Simulation summary

Calculations on Fr4Br3I (space group Cmmm) with GGA-PBEsol yield a lowest Γ-point phonon frequency excluding acoustic modes (imaginary reported as negative) of 17.79 cm-1, an average electronic part of the relative permittivity of 2.819 and a n_∞ (orientational average) of 1.679.
Calculations on ordered PbS0.2Se0.6Te0.2 (space group No. 160) with r²SCAN yield a V/N of 29.9 Å^3/atom.
Calculations on Ni3Cu2 (space group No. 166) (at 8 GPa) with PBEsol+SOC yield a total magnetic moment per atom of 0.22 μ_B/atom.
Calculations on Rh3AsP (space group No. 24) (+2.4% (100) biaxial strain, out-of-plane dimension fixed) with r²SCAN yield a N(E) within ~0.2 eV of E_F of 0.503 states/eV per atom, a strain energy of 24.02 meV per atom and a mean in-plane stress (negative in compression) of 10.24 GPa.
Calculations on MgCdSe2 (space group R3m) (-3.6% uniaxial strain along [0001], other dimensions held) with r²SCAN yield a strain energy of 9.744 meV per atom and a longitudinal stress in uniaxial tension (+) or compression (−) of -3.021 GPa.
Calculations on Mo3WSe12 (space group P-1) with r²SCAN yield a density of 6.449 g/cc, a mean NN distance of 2.483 angstrom, a cell length a of 6.324 angstrom, a b-axis length of 6.409 angstrom, a c lattice constant of 9.039 angstrom and a d_avg (Se site to first-shell neighbours) of 2.493 angstrom.
Calculations on Hf2IrAl3 (space group No. 166) with LDA (VWN) yield a N(E) within ~0.2 eV of E_F of 0.653 states/eV per atom.
Calculations on ordered W1.5Mo0.5Ru (space group No. 65) with r²SCAN+SOC yield a formation enthalpy of 0.20 eV/atom.
With RPA@PBEsol, we obtain for TaNbCrRu (space group No. 99) (remark: doubtful: it includes the strain energy of another functional's geometry) a formation enthalpy of -0.26 eV/atom.
With HSE, we obtain for CaMgZn2In (space group No. 119) (same cell size and shape as CaMgZn2Al) a lowest Γ-point phonon frequency excluding acoustic modes (imaginary reported as negative) of 98.43 cm-1.
Calculations on InSbSe3 (space group No. 36) (under uniaxial strain of +3% in the [100] direction) with evGW@r²SCAN yield a theoretical lowest direct band-gap energy E_dir of 1.375 eV. When unstrained InSbSe3 (Pnma) is measured, the band gap is 0.92 eV (optical measurement).
With r²SCAN, we obtain for SrPdZnGa (space group R3m) a N(E) within ~0.2 eV of E_F of 0.453 states/eV per atom, an average electron speed at the Fermi level of 5.371 10⁵ m/s, a Drude ħω_p (rms average over x, y and z) of 4.716 eV, an ab-plane unscreened plasma frequency of 5.629 eV, an intraband plasma energy for polarisation parallel to the c axis of 1.835 eV and a direction-averaged ρλ of 17.88 10⁻¹⁶ Ω m².
Calculations on B2PAs (space group No. 122) (under biaxial strain of -0.8% in the (100) plane) with r²SCAN yield a theoretical lowest direct band-gap energy E_dir of 1.479 eV.
With rev-vdW-DF2, we obtain for ordered ZrSSe0.5Te0.5 (space group No. 156) a N(E) within ~0.2 eV of E_F of 0.279 states/eV per atom.
Calculations on A15 Ta3Au (under uniaxial strain of +1% in the [001] direction) with EAM (force field) yield a strain energy of 1.260 meV per atom and a longitudinal stress in uniaxial tension (+) or compression (−) of 2.125 GPa.
Calculations on Sn3S2Se4 (space group P-3m1) (+1.5% biaxial strain in the (0001) plane) with LDA (remark: doubtful: it relaxed to a cell whose proportions differ from the given one's by over 8%) yield a strain energy of 3.924 meV per atom and a mean in-plane stress (negative in compression) of 1.734 GPa.
Calculations on ordered Mg0.5Zn0.5Y (space group No. 123) with GGA-PBEsol yield a formation enthalpy of -0.23 eV/atom.
Calculations on indium phosphide (under uniaxial strain of +1.6% in the [110] direction) with r²SCAN yield a strain energy of 1.856 meV per atom and a longitudinal stress in uniaxial tension (+) or compression (−) of 1.436 GPa.
With HSE, we obtain for B2PSb (space group No. 160) (+4.5% (11-20) biaxial strain, out-of-plane dimension fixed) a theoretical band-gap energy of 0.72 eV.
With PET-OMAD-S (machine-learned potential), we obtain for AgCuTl2S4 (space group No. 82) a V/N of 23.3 Å^3/atom.
Calculations on Cs2VI3F (space group Immm) (+3% uniaxial strain along [010], other dimensions held) with HSE yield a theoretical band-gap energy of 2.86 eV.
With HSE, we obtain for W2PtPd3 (space group No. 25) a N(E) within ~0.2 eV of E_F of 0.412 states/eV per atom.
With r²SCAN, we obtain for K2InF5 (space group No. 123) (remark: doubtful) a hole conductivity effective mass (directional harmonic mean) of 3.723 m_e.
Calculations on ordered MgSn0.5Si0.5O3 (space group No. 146) with vdW-DF2 yield a formation enthalpy of -2.59 eV/atom.